{"compound": "Ca3SrO4", "space_group": "Pm-3m, cubic", "method": "an estimate of Ce³⁺'s light (r2SCAN+U ΔSCF and a learned potential's force constants)", "Ce(III) luminescence Stokes shift (est.) [eV]": 0.38, "estimated bandwidth of each component of the Ce³⁺ emission doublet at 300 K [meV]": 254}
{"compound": "Ti3Y4GeO14", "space_group": "R-3m, rhombohedral", "system": "(11-20) surface plane", "method": "r2SCAN", "surface formation energy [J m⁻²]": 1.3}
{"compound": "Al5Cu4Ni", "space_group": "C2/m, monoclinic", "system": "(51-1) surface plane, no spin", "method": "r2SCAN", "surface formation energy [J m⁻²]": 1.6}
{"compound": "Rh3Ca2Si5", "space_group": "Ibam, orthorhombic", "method": "r2SCAN", "density [g/cm3]": 5.35, "energy relative to competing phases [meV per atom]": 9, "cohesive energy (E_coh) [eV per atom]": 5.22, "DOS at E_F [per eV per atom]": 0.31}
{"compound": "Na2ZrS3", "space_group": "C2/m", "method": "r2SCAN+rVV10", "magnetic moment per atom [μB/atom]": 0.0}
{"compound": "InAlSe3", "space_group": "P61", "method": "HSE06", "volume per atom [A^3/atom]": 27}
{"compound": "K3Cs", "space_group": "P6_3/mmc, hexagonal", "system": "(11-20) surface plane", "method": "r2SCAN+rVV10", "surface formation energy [J m⁻²]": 0.1}
{"compound": "In3CuCa2", "space_group": "P3m1, trigonal", "method": "r2SCAN", "bulk modulus [GPa]": 46}
{"compound": "spinel ZnGa2O4", "space_group": "Fd-3m", "system": "(110) surface", "method": "r2SCAN+U", "surface formation energy [J m⁻²]": 1.6}
{"compound": "zinc-blende ZnSe", "system": "nickel interstitial (Ni_{i})", "method": "the study of a defect in HSE06 (with r2SCAN's lattice and size correction)", "depth of the defect donor level from the conduction band edge (HSE06 hybrid functional) [eV]": 0.52, "deepest defect level from the nearest band edge (HSE06) [eV]": 0.52}
{"compound": "Ni4EuAs2", "space_group": "P4_2/mnm, tetragonal", "method": "r2SCAN+rVV10", "magnetic moment per atom [μB/atom]": 0.0}
{"compound": "SnZrO3", "space_group": "Pbam, orthorhombic", "method": "HSE06", "calculated direct band gap [eV]": 3.20, "density [g/cm3]": 5.99, "energy relative to competing phases [meV per atom]": 173}
{"compound": "FeHf5Sb2", "space_group": "I4/mcm, tetragonal", "system": "(310) surface plane", "method": "r2SCAN", "surface formation energy [J m⁻²]": 1.4}
{"compound": "MgCoGa", "space_group": "Imma", "method": "r2SCAN", "maximum local magnetic moment [μ_B]": 1.52, "net magnetization [T]": 0.37, "magnitude of the spin polarization at the Fermi level [%]": 32, "energy advantage of parallel spin alignment over the best alternative arrangement [meV per magnetic atom]": 10}
{"compound": "tetragonal BaO2", "method": "PBE0", "volume per atom [A^3/atom]": 17, "lab value": "volume = 16.33 Å³/atom (diffraction)"}
{"compound": "Mo3Ti3B4", "space_group": "Amm2, orthorhombic", "system": "(010) surface plane", "method": "r2SCAN", "vacuum work function [eV]": 3.8}
{"compound": "Ba2LaPd9", "space_group": "R-3m", "method": "r2SCAN", "G [GPa]": 32, "Young's modulus [GPa]": 87}
{"compound": "MnNb2O6", "space_group": "Pbcn", "method": "HSE06", "calculated direct band gap [eV]": 3.88, "density [g/cm3]": 5.28, "energy relative to competing phases [meV per atom]": -44, "lab value": "density = 5.28 g/cm³ (manganocolumbite)"}
{"compound": "CaTb2Se4", "space_group": "P2/m", "method": "r2SCAN+rVV10", "E_f [eV per atom]": -2.2}
{"compound": "GaNiSr2", "space_group": "Amm2, orthorhombic", "method": "r2SCAN", "E_f [eV per atom]": -0.2}
{"compound": "PbCsBr2Cl", "space_group": "Cmcm, orthorhombic", "method": "HSEsol", "calculated direct band gap [eV]": 3.82, "density [g/cm3]": 4.91, "energy relative to competing phases [meV per atom]": 5, "lab value": "PbCsBr2Cl (alloy, Pnma): band gap = 2.59 eV"}
{"compound": "AuCs4Cl3", "space_group": "Cmmm, orthorhombic", "method": "HSE06", "calculated E_gap [eV]": 4.0}
{"compound": "ScBi3S6", "space_group": "R-3, rhombohedral", "method": "QSGW with the vertex", "bandgap E_g (QSGW + vertex) [eV]": 2.42, "E_g^dir (QSGW + vertex) [eV]": 2.45}
{"compound": "NiSO4", "space_group": "Cmcm, orthorhombic", "method": "HSE06", "calculated direct band gap [eV]": 5.28}
{"compound": "WMnMg2O6", "space_group": "P2_1/c, monoclinic", "method": "r2SCAN", "magnetic moment per atom [μB/atom]": 0.0}
{"compound": "AlCo6Fe5", "space_group": "Immm, orthorhombic", "system": "(100) surface plane", "method": "r2SCAN", "vacuum work function [eV]": 4.9}
{"compound": "SnCa3Te4", "space_group": "Cmmm, orthorhombic", "method": "HSE06", "calculated direct band gap [eV]": 2.33, "calculated band gap with SOC [eV]": 2.21}
{"compound": "As2Te2Se", "space_group": "R-3m, rhombohedral", "method": "an optimally tuned hybrid (PBE-based)", "tuned short-range Hartree–Fock exchange fraction [%]": 15.8, "second central moment of the Wannier function used in the tuning procedure [Å²]": 5.02}
{"compound": "Ti3PtN2", "space_group": "P6_3/mmc, hexagonal", "method": "r2SCAN", "density [g/cm3]": 8.72, "energy relative to competing phases [meV per atom]": 52, "cohesive energy (E_coh) [eV per atom]": 6.47, "DOS at E_F [per eV per atom]": 0.43}
{"compound": "Cd2TeS", "space_group": "Cm, monoclinic", "system": "(40-1) surface plane", "method": "r2SCAN+rVV10", "surface formation energy [J m⁻²]": 0.5}
{"compound": "WSr3O6", "space_group": "P2_1/c, monoclinic", "system": "(001) surface plane", "method": "HSE06, as a correction to r2SCAN", "remark": "from the mean of two faces 0.8 eV apart; about 0.9 eV more on a face of like energy", "electron affinity χ calculated with HSE06 [eV]": 1.24, "HSE06 ionization potential of the most stable surface [eV]": 5.84}
{"compound": "Mo2NaRb3O8", "space_group": "P-3m1, trigonal", "method": "r2SCAN", "magnetic moment per atom [μB/atom]": 0.0}